Computed values

carbon ditelluride (CTe2) [Pbcn] (-1.2% isotropic strain within the (001) plane) was studied in r2SCAN+D3(BJ), where its volume equals 34.4 Å³/atom. In experiments on unstrained BaZnSi (P63/mmc), the volume is 26.90 Å³/atom (diffraction). Within MACE-MPA-0 (machine-learned potential), BaZnSi [P63/mmc] (+1.2% biaxial strain in the (10-10) plane) is found to have a volume of 27.9 Å³/atom. Within HSE06 hybrid DFT, Fr2KI3 [P-3m1] (P3m1 order with 17% unlike pairs) is found to have a volume of 56.7 Å³/atom. Within SevenNet-l3i5 (machine-learned potential), Pb2Zr [Fddd] is found to have a volume of 27.7 Å³/atom. When unstrained MoGe2 (Pnma) is measured, the volume is 15.65 Å³/atom (diffraction). Within TM, beta-molybdenum digermanide [I4/mmm] (uniaxial strain ∥ [110]: +0.8%) is found to have a volume of 14.9 Å³/atom. Experiment gives AgTi (P4/mmm) a volume of 17.17 Å³/atom (diffraction). Within PET-OMat-S (machine-learned potential), AgTi [R-3m] is found to have a volume of 17.3 Å³/atom. BiAgPdBaSb [Pma2] (at 1.5 GPa) was studied in DFT (PBEsol), where its volume equals 25.2 Å³/atom. Within DFT-LDA, Al3Ru4Mo [P4/mmm] is found to have a volume of 13.2 Å³/atom. Al6TeSe2S3 [P3m1] was studied in r2SCAN+D3(BJ), where its volume equals 24.2 Å³/atom. Experiment gives unstrained Ga (Cmcm) a volume of 18.63 Å³/atom (220 K, diffraction). elemental gallium (Ga) [R-3m] (-2.25% isotropic strain within the (0001) plane) was studied in PET-MAD-S 1.6 (machine-learned potential), where its volume equals 20.7 Å³/atom. CdMgSeTe [R3m] (-2% isotropic strain within the (10-10) plane) was studied in DFT (PBEsol), where its volume equals 29.6 Å³/atom. Within GAM, GeSnTe2 [P4/mmm] is found to have a volume of 33.3 Å³/atom. Within HSE06 hybrid DFT, pyrite-type platinum dinitride (-1% isotropic strain within the (111) plane) is found to have a volume of 9.0 Å³/atom. Experiment gives C7H5N (Pc) a volume of 10.72 Å³/atom (135 K, diffraction). phenyl cyanide (C7H5N) [Pc] was studied in r2SCAN+D3(BJ), where its volume equals 10.1 Å³/atom. Sn6ScCa [P4/mmm] was studied in DFT (PBEsol), where its volume equals 24.7 Å³/atom. PdTa [P4/nmm] (uniaxial strain ∥ [100]: +1%) was studied in MS-PBEl, where its volume equals 16.3 Å³/atom.